crystal & symmetry & system & functional & remark & result & experiment \\
\hline
InBP2 & P3m1 & - & LDA (VWN) & - & theoretical bandgap 0.00 eV & - \\
ordered Zr$_{0.5}$Hf$_{0.5}$N & P4/mmm & - & optB88-vdW & without LO-TO splitting & highest Γ-point phonon frequency 499 cm^-1 & - \\
titanium tin sulfide TiSn$_2$S$_6$ & P$\bar{3}$m1 & (0001) biaxial strain, ε = +1.2% & LDA & doubtful: the gap is so narrow that the bands may be inverted & conduction-band effective mass 0.98 mₑ & - \\
rutile germanium dioxide & P4$_2$/mnm & (001) biaxial strain, ε = -0.5% & HSE06 & - & theoretical direct gap E$_g$,dir 3.234 eV & unstrained GeO2 (rutile, P42/mnm): band gap 4.68 eV \\
BaMnSn2 & I4/mmm & - & PET-OMat-S (machine-learned potential) & - & lowest zone-centre optic mode frequency (negative when imaginary) 20.83 cm^-1 & - \\
copper gallium scandium oxide Cu$_2$GaScO$_4$ & P$\bar{3}$m1 & in the unit cell of Cu$_2$GaAlO$_4$ & GW (G0W0 from PBE) & - & theoretical bandgap 2.66 eV & - \\
CdI2-type hafnium diselenide & - & - & GW (G0W0 from PBE) & - & theoretical bandgap 0.88 eV & band gap 1.1 eV \\
B2 CoAl & Pm-3m & +1% uniaxial strain along [111] & EAM (force field) & - & lowest zone-centre optic mode frequency (negative when imaginary) 352.6 cm^-1 & - \\
AuCoSn2 & Pmma & - & PET-OMat-S (machine-learned potential) & - & VRH shear modulus G 34.14 GPa; aggregate Young's modulus Y (VRH) 90.88 GPa & - \\
MgMnSeTe & Pmm2 & - & MS2 & - & directionally averaged hole effective mass (harmonic mean) 0.840 mₑ; maximum atom-resolved spin moment 4.318 μB & - \\
Si$_3$NbC$_4$ & Cmmm & - & r²SCAN & - & theoretical bandgap 0.00 eV & - \\
Si (silicon) & C2/m & uniaxially strained by +3.6% along [100] & PBE0@PBE & - & theoretical bandgap 1.49 eV & unstrained Si (adamantine, Fd-3m): band gap 1.12 eV (300 K) \\
SbInS2Te & Imm2 & - & PET-OMat-S (machine-learned potential) & - & E$_{form}$ -0.16 eV per atom & - \\
Au3Ag3Sb2 & Pmm2 & - & PBE & doubtful: it includes the strain energy of another functional's geometry & E$_{form}$ 0.12 eV per atom & - \\
NaSrNbBiO$_6$ & F$\bar{4}$3m & - & PBEsol & - & average volume per atom 14.3 Å³ per atom & - \\
niobium tungsten oxide NbWO$_4$ & Cm & - & PBE+D3(BJ) & - & near-Fermi-level density of states (DOS, window half-width ≈ 0.2 eV) 0.342 states/eV per atom & - \\